Simulation summary

Ag2NiSn (Pmn21), -0.8% biaxial strain in the (010) plane
functional: PBE
density of states within about 0.2 eV of the Fermi level: 0.472 states/eV per atom

cubic Ag2KVF6 (Fm-3m, No. 225)
functional: PBEsol
theoretical band gap: 0.0 eV

B2 CoFe (Pm-3m, No. 221)
functional: r²SCAN
density of states within about 0.2 eV of the Fermi level: 0.374 states/eV per atom
mean Fermi velocity: 6.287 10⁵ m/s
spin polarisation near the Fermi level: -31.66 %
largest spin moment on one atom: 2.996 μB
experiment: ordered moment 2.9 μB (for Fe, ordered alloy, neutron diffraction and magnetometer)

rhombohedral ordered Cd0.2Zn0.8S (R3m, No. 160)
functional: PET-MAD-S 1.6 (machine-learned potential)
formation energy: -1.0 eV per atom

trigonal NbAlN2 (P-3m1, No. 164), biaxially strained by +1.2% in the (0001) plane
functional: PBE
lattice constant a: 2.942 Å
lattice constant c: 5.335 Å
density: 6.142 g/cm³
mean distance to the nearest neighbour: 2.112 Å
shortest distance from N to its first shell of neighbours: 2.061 Å
longest distance from N to its first shell of neighbours: 2.266 Å

monoclinic Li2TiO3 (C2/c, No. 15), biaxially strained by -1.6% in the (001) plane
functional: rigid-ion Morse (force field)
volume: 9 Å³ per atom

ordered Hf0.5Zr0.5SeTe, free-standing 2D crystal, +1.2% in-plane biaxial strain
functional: PBE
work function: 4.8 eV

1T-SnSe2, at 8 GPa
functional: r²SCAN+rVV10
volume: 23 Å³ per atom
experiment: SnSe2 (P-3m1) at ambient pressure: volume 25.64 Å³/atom (diffraction)

trigonal ordered MgCuS1.5Se0.5 (P3m1, No. 156)
functional: SevenNet-l3i5 (machine-learned potential)
bulk modulus: 61 GPa

tetragonal AlPO4 (I-4, No. 82)
functional: LDA
mean electron effective mass: 0.57 electron masses

MgZn7Te8 (Pm), +2.4% uniaxial strain along [100], other dimensions held
functional: PBEsol
hole mass (harmonic mean over directions): 0.228 m_e
energy relative to the unstrained cell: 3.625 meV/atom
uniaxial stress, positive in tension: 1.777 GPa

orthorhombic ordered TiSi0.5Ge0.5 (Pmmm, No. 47)
functional: LDA
density of states within about 0.2 eV of the Fermi level: 0.588 states/eV per atom
mean Fermi velocity: 3.804 10⁵ m/s

WMo3 (Pmma), +2.4% uniaxial strain along [001]
functional: PBEsol
volume: 16 Å³ per atom

monoclinic ordered Co2Hf0.5Zr0.5Si2 (C2/m, No. 12), biaxially strained by -2.4% in the (001) plane
functional: PBEsol
longest distance from Hf to its first shell of neighbours: 3.072 Å
strain normal to the (001) plane: 2.004 %

trigonal LuYO3 (P3m1, No. 156), uniaxial strain ε = +0.5% along [11-20]
functional: PBEsol
volume: 13 Å³ per atom

Sb2Te3, free-standing 2D crystal, in-plane uniaxial ε = +4%, ⊥ shortest lattice translation
functional: LDA
electron affinity: 4.3 eV